crystal & symmetry & experiment & method & heat of formation [eV per atom] \\
\hline
CuZn7Al7GeP8S8 & Cm & - & HSE06 & -0.8 \\
TaSrNaSiO$_{6}$ & #216 & - & r²SCAN & -3.0 \\
Sc$_{3}$Rb$_{3}$Te$_{2}$Se$_{4}$ & #164 & - & r2SCAN+rVV10 & -1.7 \\
Ga$_{3}$Ca$_{3}$Ge$_{3}$O$_{14}$ & #150 & - & r²SCAN & -2.3 \\
WTi$_{4}$B$_{2}$HTe & #140 & - & r²SCAN & -0.7 \\
CdMg$_{4}$O$_{5}$ & #87 & - & r²SCAN & -2.6 \\
gallium antimonate & #113 & - & r2SCAN+rVV10 & -1.9 \\
Zr4SiN2 & Cmcm & - & r²SCAN & -1.4 \\
Ca5Bi2Se2 & C2/m & - & r2SCAN+rVV10 & -1.4 \\
MnMgN$_{2}$ & #62 & - & r²SCAN & -0.6 \\
K2InCr2HfS8 & C2/m & - & r²SCAN & -1.2 \\
lithium potassium tungstate & #9 & - & r²SCAN & -2.4 \\
V$_{3}$TaTi$_{2}$C$_{4}$ & #166 & - & r²SCAN & -0.8 \\
Sn$_{2}$In$_{2}$CdSe$_{2}$S$_{6}$ & #44 & - & r2SCAN+rVV10 & -0.6 \\
CuScTiSe2S2 & P4122 & - & r²SCAN & -1.4 \\
NbNaN$_{2}$ & #15 & - & r²SCAN & -1.0 \\
Ti$_{6}$MgN$_{8}$ & #225 & - & r²SCAN & -1.6 \\
Rh$_{2}$GeAs & #31 & - & r²SCAN & -0.6 \\
Sn$_{8}$PtZn$_{15}$O$_{32}$ & #12 & - & r2SCANh & -1.7 \\
Heusler FeCo$_{2}$Ge & - & formation enthalpy = -46 kJ/mol (give or take 0.022, at 298 K, by direct synthesis calorimetry) & r²SCAN & -0.2 \\
monoclinic strontium aluminate & - & formation enthalpy = -2338.9 kJ/mol (α, 298 K) & r²SCAN & -3.3 \\
NaTa3N4 & P63/mmc & - & r²SCAN & -1.1 \\
cubic Laves phase Os$_{2}$La & - & - & r2SCAN+rVV10 & 0.0 \\
BeB2O4 & Cc & - & HSE06 & -2.6 \\
Mg$_{2}$BN$_{2}$F & #187 & - & r2SCAN+rVV10 & -1.8 \\
ZrHf$_{2}$ScC$_{2}$N$_{2}$ & #160 & - & r²SCAN & -1.6 \\
PrLi$_{2}$Ge$_{2}$ & #139 & - & r²SCAN & -0.7 \\
Ru$_{4}$Y$_{3}$Si$_{4}$ & #139 & - & r²SCAN & -0.9 \\
Nb$_{15}$MnLaBa$_{7}$O$_{48}$ & #1 & - & r²SCAN & -3.1 \\
Na2GaAlO4 & I-4 & - & r²SCAN & -2.4 \\
Cr$_{4}$O$_{5}$F$_{2}$ & #2 & - & r2SCAN+U+rVV10 & -2.5 \\
Rb2MgSnO4 & I-4 & - & HSE06 & -1.8 \\